crystal  symmetry  case  theory  remark  theoretical band-gap energy [eV]  measured
tricobalt tellurate  R3  -  PBEsol  not the ground state  0.00  -
zinc germanium arsenide  R3m  -  r2SCAN+D3(BJ)  -  0.00  ZnGeAs2 (chalcopyrite, I-42d): band gap 1.15 eV (300 K)
ordered In1.5Ga0.5O3  R3  -  GW (G0W0 from PBE)  -  2.18  -
ZrS2  P-3m1  -1% biaxial strain in the (0001) plane  PBE+D3(BJ)  -  0.59  ZrS2 (P-3m1): band gap 1.68 eV (n-type)
PtAl  P3m1  -  optB86b-vdW  -  0.00  PtAl (P213): band gap 0 eV (a metal, no gap)
MoHf4N5  R-3m  -  r2SCAN  -  0.00  -
W3Mo2N5  Amm2  +0.8% biaxial strain in the (100) plane  PBEsol  -  0.00  -
V2WHfO8  P2  -  rVV10  -  0.00  -
ordered Mg0.5Zn0.5O  P3m1  -  WC  -  1.67  Mg0.5Zn0.5O (alloy): band gap 4.5 eV (film, metastable solid solution)
GeSiC2  P3m1  +2% biaxial strain in the (0001) plane  HSE06  -  2.73  -
Ga4P2AsSb  P-42m  -  PBEsol  doubtful: the gap is so narrow that the bands may be crossed or inverted  0.10  -
chalcopyrite copper aluminum ditelluride  -  -1.2% strain applied along the [110] axis  PBEsol  -  1.29  unstrained CuAlTe2 (chalcopyrite, I-42d): band gap 2.06 eV (300 K)